DFT results

Compound	Space group	System	Functional	Remark	Result	experimental value
LaIr3Si2	P6/mmm	-	PBE	-	E_f -0.91 eV per atom	-
Sn₄GeS₅Se₅	P3m1, no. 156	-	PET-OMat-S+D3(BJ) (machine-learned potential)	-	softest optical mode frequency at q = 0 (negative if unstable) 11.90 cm-1	-
HfTiS4	P2/m	+2.25% shear strain between [010] and [001]	PBE+D3(BJ)	-	E_strain 1.891 meV/atom; shear component of the stress tensor 1.361 GPa	-
Mn₂PtNi₅ intermetallic	Pmmm, no. 47	-	WC	-	average DOS within approximately ±0.2 eV of the Fermi level 1.108 states/eV per atom; DOS spin polarization near EF 15.82 %; maximum atom-resolved spin moment 3.086 μ_B	-
GeSi2	P3m1	-	HSE06	-	computed minimum direct band gap 1.169 eV	-
NaFeSn2O6	C2/c	-1.6% biaxial strain in the (001) plane	optB88-vdW	not the ground state	magnetic moment per atom 0.50 Bohr magnetons per atom	-
tantalum niobium carbide TaNbC	P3m1, no. 156	-	rSCAN	doubtful: the k-mesh, or the interpolation on it, may be too coarse	average DOS within approximately ±0.2 eV of the Fermi level 0.233 states/eV per atom	-
CoNi₂Cu intermetallic	R3m, no. 160	under uniaxial strain of -2.4% in the [112̄0] direction	PBE	-	average DOS within approximately ±0.2 eV of the Fermi level 1.083 states/eV per atom; average vF 2.854 10⁵ m/s; DOS spin polarization near EF -66.11 %; maximum atom-resolved spin moment 1.662 μ_B; E_strain 5.425 meV/atom; axial stress under uniaxial loading (tensile positive) -6.698 GPa	-
ordered Ga₀.₁₂₅Al₀.₈₇₅N	P3m1, no. 156	biaxial ε∥ = -2.25%, (0001) plane	PBE	-	mh* (harmonic average over directions) 0.740 mₑ; E_strain 16.12 meV/atom; average of the two in-plane principal stresses (tension taken as positive) -10.92 GPa	-
InAlP2	P3m1	+1% biaxial strain in the (11-20) plane	PBEsol	-	unit-cell parameter a 4.022 Å; unit-cell edge length c 6.652 Å; calculated density 3.661 g/cm^3; mean distance to the closest neighbouring atom 2.423 Å; minimum first-shell distance around Al 2.380 Å; longest Al bond length in the first coordination shell 2.435 Å	-
MoSiC₂	P3m1, no. 156	-	r2SCAN	-	volume 11.6 Å3/atom	-
zinc-blende iron mononitride	-	biaxial ε∥ = +1%, (001) plane	PBE	without LO-TO splitting	maximum zone-center phonon frequency (no LO-TO splitting) 628 cm-1	-
chromium dibromide	P4₂/mnm, no. 136	-	rev-vdW-DF2	without LO-TO splitting	maximum zone-center phonon frequency (no LO-TO splitting) 227 cm-1	-
Sc₂Mg intermetallic	P6₃/mmc, no. 194	-	r2SCAN	-	volume 24.2 Å3/atom	-
Co3Cu2	P-3m1	+3.6% uniaxial strain along [0001]	MACE-MPA-0 (machine-learned potential)	-	volume 11.6 Å3/atom	-
Pb₃SeO₆	Cmcm, no. 63	in the Pb₃SO₆ lattice	r2SCAN+rVV10	doubtful	mh* (harmonic average over directions) 2.622 mₑ	-
SnPbSeTe	R3m	-	rVV10	-	E_f -0.43 eV per atom	-
platinum nickel lead silicide PtNi₃Pb₂Si₂	Pm, no. 6	-	PBEsol	-	average DOS within approximately ±0.2 eV of the Fermi level 0.374 states/eV per atom	-
MgZnIn4O8	F-43m	-	PET-OMat-S (machine-learned potential)	-	volume 13.3 Å3/atom	-
magnesium zinc cobalt fluoride MgZnCo₂F₁₀	C2, no. 5	-	PBEsol	-	maximum atom-resolved spin moment 3.096 μ_B	-
NiCu₈Sn₃ intermetallic	I4̄m2, no. 119	-	PBEsol	-	average DOS within approximately ±0.4 eV of the Fermi level 0.259 states/eV per atom	-
ZrTaNb2N4	P-6m2	-3% uniaxial strain along [0001]	PBEsol	-	volume 10.5 Å3/atom	-
hexagonal yttrium monoaluminate	P6₃/mmc, no. 194	-	PBEsol	-	E_f -3.33 eV per atom	YAlO3 (perovskite, Pnma): formation enthalpy -1813.4 kJ/mol, or -3.7589 eV/atom (298 K)
HfTiO2S2	Cmmm	at 12 GPa	PBEsol	-	unit-cell parameter a 6.529 Å; cell length b 8.462 Å; unit-cell edge length c 3.074 Å; calculated density 6.306 g/cm^3; mean distance to the closest neighbouring atom 2.103 Å; minimum first-shell distance around O 1.954 Å	-
barium zirconium titanium oxide Ba₂ZrTiO₆	Fm3̄m, no. 225	-	PBEsol	-	softest optical mode frequency at q = 0 (negative if unstable) 109.8 cm-1; ε∞ (isotropic average) 5.683; orientationally averaged refractive index in the long-wavelength limit 2.384; birefringence (ne − no) 0.000	-
AlBP₂	P3̄m1, no. 164	-	optB86b-vdW	-	volume 13.9 Å3/atom	-
BaB₂CrO₆	R3̄, no. 148	-	PBE+U	-	maximum atom-resolved spin moment 2.620 μ_B	-
NaLaTi2O6	Imm2	-	MACE-MPA-0 (machine-learned potential)	-	E_f -3.18 eV per atom	-
B3 zinc(II) oxide	-	-	PBE	-	volume 12.3 Å3/atom	ZnO (P63mc): volume 11.80 Å³/atom (diffraction)
VGe₂Sb	R3m, no. 160	-	PBEsol	-	E_f 0.16 eV per atom	-
Fe2OS	R-3m	-	vdW-DF	not the ground state	magnetic moment per atom 1.90 Bohr magnetons per atom	-
magnesium zirconium trioxide	P4mm, no. 99	-	MACE-MPA-0+D3(BJ) (machine-learned potential)	doubtful: the cell is unstable against strain in DFT	second-order elastic constant C11 168.5 GPa; second-order elastic constant C12 48.19 GPa; second-order elastic constant C13 61.88 GPa; second-order elastic constant C33 91.86 GPa; second-order elastic constant C44 -60.18 GPa	-